{"formula": "YBiO3", "sg": "C2/c", "case": "Zn substituting for Bi, 1 in 8", "xc": "r²SCAN", "calculated widest gap near the Fermi level [eV]": 2.738, "calculated gap between filled and empty levels [eV]": 0.670, "experiment": "YBiO3 (defective fluorite-type cubic, Fm-3m): smallest direct gap 3.6 eV (film, spectroscopic ellipsometry and optical transmission)"}